Computed values

Within SevenNet-l3i5 (machine-learned potential), GeSi2O6 [C2] (under biaxial strain of -2.4% in the (001) plane) is found to have a V/N of 13.1 A^3/atom.
Within DFT-PBE, BaHCl [P63/mmc] is found to have a V/N of 24.7 A^3/atom. In the lab, BaHCl (P4/nmm) shows a volume of 23.29 Å³/atom (diffraction).
ordered In0.75Ga0.25P [Pmm2] was studied in PET-MAD-S 1.6 (machine-learned potential), where its V/N equals 24.3 A^3/atom.
Within PET-OMat-S (machine-learned potential), ordered Zr0.25Ti0.75Si [Cmc21] (under biaxial strain of -1.5% in the (100) plane) is found to have a V/N of 15.4 A^3/atom.
Within PET-OMat-S (machine-learned potential), GaScO3 [R-3] (-0.75% uniaxial strain along [11-20]) is found to have a V/N of 11.0 A^3/atom.
Within SevenNet-0 (machine-learned potential), InSc3O6 [Pm] is found to have a V/N of 12.9 A^3/atom.
Within PET-OMat-S (machine-learned potential), FeCoSi4 [R-3m] (uniaxial strain ε = +2.4% along [1-100]) is found to have a V/N of 13.1 A^3/atom.
Within SevenNet-0 (machine-learned potential), NbOSe [Cmmm] is found to have a V/N of 16.9 A^3/atom.
cubic SrTiO3 [Pm-3m] (-0.8% biaxial strain in the (001) plane) was studied in PET-OMAD-S (machine-learned potential), where its V/N equals 11.6 A^3/atom. Measurements on unstrained SrTiO3 (Pm-3m) find a volume of 11.91 Å³/atom (diffraction).
YLuO3 [P3m1] (uniaxial strain ε = +0.8% along [0001]) was studied in DFT (r2SCAN), where its V/N equals 13.1 A^3/atom.
Within EAM (force field), Co4AgCu3 [I4/mmm] (+1.6% uniaxial strain along [001]) is found to have a V/N of 12.3 A^3/atom.
Cd2TiSiO6 [P4/mmm] was studied in DFT-PBE, where its V/N equals 10.6 A^3/atom.
Within DFT-PBEsol, NbWTi2O8 [Pm] is found to have a V/N of 10.9 A^3/atom.
Within DFT (r2SCAN), ordered In0.5Ga0.5P0.5Sb0.25As0.25 [Pm] (Pm-ordered, unlike-pair fraction 62%) is found to have a V/N of 25.6 A^3/atom.
ordered InP0.5As0.25Sb0.25 [R3m] was studied in PBEsol+D3, where its V/N equals 28.1 A^3/atom.
Within PBE+D3(BJ), BeIBr [Ima2] is found to have a V/N of 30.4 A^3/atom.
Within DFT-PBEsol, Hf2MoSi6 [I4/mmm] is found to have a V/N of 14.9 A^3/atom.
Within DFT-PBE, Sr3Zr2PbO9 [P4/mmm] is found to have a V/N of 14.9 A^3/atom.
Within DFT (LDA), 1T-titanium ditelluride is found to have a V/N of 24.7 A^3/atom. Experiment gives TiTe2 (P-3m1) a volume of 26.76 Å³/atom (diffraction).
YSc3InN5 [R3m] was studied in DFT (r2SCAN), where its V/N equals 12.3 A^3/atom.
Within DFT-PBE, NbTiCSi [P4/mmm] is found to have a V/N of 13.7 A^3/atom.
Within WC, ordered Ga1.5In0.5O3 [Cm] is found to have a V/N of 11.6 A^3/atom.
Pr2AuO4 [I4/mmm] was studied in SevenNet-l3i5 (machine-learned potential), where its V/N equals 15.4 A^3/atom.
Within MACE-MPA-0 (machine-learned potential), Mg2TiGeO6 [R3] (uniaxial strain ε = +0.8% along [0001]) is found to have a V/N of 10.4 A^3/atom.
SiSe2 [P-3m1] was studied in DFT (LDA), where its V/N equals 20.5 A^3/atom. When SiSe2 (Ibam) is measured, the volume is 28.25 Å³/atom (diffraction).
dibarium nitride [R-3m] was studied in PBE+D3(BJ), where its V/N equals 33.6 A^3/atom. In the lab, it shows a volume of 35.03 Å³/atom (293 K, diffraction).
ordered In0.8Al0.2Sb0.4As0.6 [R3m] was studied in DFT-PBE, where its V/N equals 31.0 A^3/atom.
titanium orthosilicate [C2] (uniaxial strain ε = +4.5% along [001]) was studied in DFT-PBEsol, where its V/N equals 18.6 A^3/atom.
Within DFT (r2SCAN), Ti2Nb3N5 [P-6m2] (under biaxial strain of +1.6% in the (0001) plane) is found to have a V/N of 10.9 A^3/atom.
Within PBE+U, ScCu2GaO4 [P-3m1] is found to have a V/N of 12.3 A^3/atom.
Within DFT-PBE, Ge2PbSiN4 [I-4] is found to have a V/N of 14.0 A^3/atom.
ZrTaCN [R3m] (under biaxial strain of +4.5% in the (0001) plane) was studied in r2SCAN+rVV10, where its V/N equals 12.3 A^3/atom.